Computed values

| compound | symmetry | case | method | remark | result | expt. |
|---|---|---|---|---|---|---|
| ZnCa₄O₅ | I4 | - | HSE06 | - | calculated electronic band gap 4.95 eV | - |
| In₃Co | P4₂/mnm | - | r²SCAN | - | 300 K resistivity of 8-nm-wide square nanowires calculated with the r²SCAN functional 82.2 uOhm cm | - |
| antifluorite dilithium selenide | Fm3̄m | Hᵢ | r2SCAN, against HSE06's band edges | - | depth of the donor charge transition level from the CBM 1.77 eV; defect acceptor level above the valence band edge 2.04 eV; trap depth of the deepest defect level, relative to the nearest band edge 1.77 eV; E_f(H_i⁺, EF = E_VBM) 0.50 eV | - |
| RuLuSr₂O₆ double perovskite | - | Heᵢ | r²SCAN | - | interstitial helium binding energy -1.44 eV; relaxation volume of one He interstitial 4.1 Å3; ΔM_tot of the cell on adding one He atom 0.00 Bohr magnetons | - |
| Sc₅SbTe₅ | C2/m | - | r2SCAN+rVV10 | - | net spin moment 0.00 μB/atom | - |
| tin(IV) oxide (SnO₂) | P3̄m1 | - | r²SCAN | - | average volume per atom 14.0 Å3/atom | SnO2 (P42/mnm): volume = 11.92 Å³/atom (diffraction) |
| magnesium dodecaboride (MgB₁₂) | Fm3̄m | (311) facet | r2SCAN+rVV10 | perhaps lowered by a distortion | γ_surf 2.78 J m⁻² | - |
| V₃C₂ | Cmcm | Clᵢ | r²SCAN | - | ΔM_tot of the cell on adding one Cl atom 0.00 Bohr magnetons | - |
| La2Pt6Sn | R-3m | no spin | r²SCAN | - | average volume per atom 19.9 Å3/atom | - |
| scandium dodecaboride (ScB₁₂) | Fm3̄m | - | PBEsol | - | net spin moment 0.00 μB/atom | - |
| chromium gallium carbide (Cr₂GaC) | P6₃/mmc | - | r²SCAN | - | ΔEf -0.10 eV/atom | - |
| AsTeSe | C2/m | - | HSE06 | - | calculated electronic band gap 0.95 eV | - |
| Ni2In-type calcium difluoride | - | - | HSE06 | - | calculated Eg (direct) 8.32 eV | CaF2 (Fm-3m): smallest direct gap = 12.1 eV (far-UV reflectance) |
| (011) U₂Ba₂O₇ surface | Imma | - | r²SCAN | may be polar | γ_surf 1.02 J m⁻² | - |
| BiInBa | P3m1 | neutral V_In, In-rich | r2SCAN+rVV10 | - | E_f 0.34 eV | - |
| CsGaS2-mC16 | C2/c | - | HSE06+D3 | - | ΔEf -1.24 eV/atom | - |
| NaSr9Fe5Mo5O30 | I-4 | - | r2SCAN+U | - | calculated electronic band gap 0.00 eV | - |
| MgZnSn2O6 | R3 | neutral Zn vacancy, Zn-rich | r²SCAN | - | E_f 6.86 eV | - |
| InY₂₄La₇O₄₈ | R3̄ | - | HSE06 | - | calculated electronic band gap 5.20 eV | - |
| aluminium monosulfide (AlS) | R3m | - | HSE06 | - | calculated electronic band gap 2.38 eV | - |
| ScBiO₄ | P2/c | - | r²SCAN | no self-trapped carrier was found | stabilization energy due to electron self-trapping 0.00 eV | - |
| chalcopyrite zinc silicon diphosphide | - | - | HSE06 with spin-orbit coupling | - | calculated electronic band gap 1.96 eV | band gap = 2.07 eV (chalcopyrite, pseudodirect) |
| (101̄1) Os₃Te₈ surface | R3̄ | - | RPBE | - | ΔE_OH* (RPBE) 0.45 eV; ΔE_OOH* (RPBE) 3.42 eV; RPBE adsorption energy difference (OH minus OOH) -2.972 eV | - |
| Os₂LaAs₂ | P4/nmm | no spin | r2SCAN+rVV10 | - | ΔEf -0.51 eV/atom | - |